1. scandium tin telluride (Sc2SnTe) in #187: r²SCAN volume 26.3 Å³ per atom
2. cesium calcium phosphide (CsCaP) in #129: r²SCAN+rVV10 volume 34.1 Å³ per atom
3. intermetallic PdCu4Al2 in #139: GGA-PBEsol volume 12.5 Å³ per atom
4. hafnium titanium hydride (HfTiH3) in #67: r²SCAN volume 9.3 Å³ per atom
5. BNPaTc in #129: r²SCAN volume 13.0 Å³ per atom
6. Be2Li4P2S in #139: r²SCAN volume 13.9 Å³ per atom
7. Li2CuB in P-3m1: r²SCAN+rVV10 volume 12.5 Å³ per atom
8. zirconium platinum silicide (ZrPtSi) in #62: r²SCAN volume 16.4 Å³ per atom [lab value: volume 16.17 Å³/atom (295 K, diffraction)]
9. YCu2Ge2 in I4/mmm: r²SCAN volume 16.7 Å³ per atom
10. B2CsNbO6 in #8: r²SCAN volume 14.9 Å³ per atom [lab value: B2CsNbO6 (Pmn21): volume 14.58 Å³/atom (diffraction)]
11. barium rhodium cadmium fluoride (BaRhCd2F) in #139: r²SCAN volume 23.7 Å³ per atom
12. zirconium titanium iron silicide (ZrTi3Fe8Si4) in #221: r²SCAN volume 11.6 Å³ per atom